DFT results

cesium indium fluoride (Cs2InF5) (P4/mmm, No. 123) by SevenNet-0 (machine-learned potential) → bulk elastic modulus 17 GPa
Cu7Ag intermetallic (Fm-3m, No. 225) by DFT-LDA (remark: doubtful: it includes the strain energy of another functional's geometry) → enthalpy of formation 0.1 eV/atom
AlIn5P4Sb2 (P3m1, No. 156) by Hartree-Fock → computed VBM–CBM gap 5.0 eV
Y4Ir7Pb6 intermetallic (Im-3m, No. 229), +1% uniaxial strain along [001], other dimensions held by DFT (PBEsol) → electronic density of states near the Fermi level (within about 0.4 eV) 0.415 states/eV per atom, E_strained − E_unstrained 1.515 meV/atom, uniaxial stress (+ tensile, − compressive) 2.349 GPa
1T-HfTe2 (P-3m1) by r2SCAN+rVV10 → electronic density of states near the Fermi level (within about 0.2 eV) 0.166 states/eV per atom, mean Fermi speed 3.702 10⁵ m/s
La5SbBi4 (I4/m, No. 87) by vdW-DF3-opt1 → electronic density of states near the Fermi level (within about 0.2 eV) 0.131 states/eV per atom
Pb3O4 (Pbam), +0.5% uniaxial strain along [100] by optB88-vdW → computed lowest direct band-gap energy E_dir 1.430 eV
zinc oxide (ZnO2) (Pa-3, No. 205), +1% uniaxial strain along [110] by hybrid DFT (HSE06) → computed VBM–CBM gap 4.4 eV [expt.: ZnO2 (Pa-3): band gap 4.6 eV (nanostructure, optical absorption)]
Ni2AgPb intermetallic (Fm-3m, No. 225) by DFT (PBEsol) → enthalpy of formation 0.2 eV/atom
Al6N3As2P (Cm, No. 8) by r2SCAN-L → electronic density of states near the Fermi level (within about 0.4 eV) 0.034 states/eV per atom
AlBPSb (Pm, No. 6), -3% biaxial strain in the (001) plane, other dimensions held by DFT (r2SCAN) → nearest-neighbor distance averaged over all atoms 2.135 Å, minimum distance from B to its nearest neighbors 1.938 Å, distance from boron to the furthest atom in its first coordination sphere 2.271 Å
tin telluride (SnTe2) (Fd-3m, No. 227) by DFT (r2SCAN) → electronic density of states near the Fermi level (within about 0.4 eV) 0.572 states/eV per atom, arithmetic mean of the Voigt and Reuss shear moduli 11.05 GPa, polycrystalline Young's modulus (Hill) 28.79 GPa, C11 38.27 GPa, C12 17.37 GPa, C44 11.47 GPa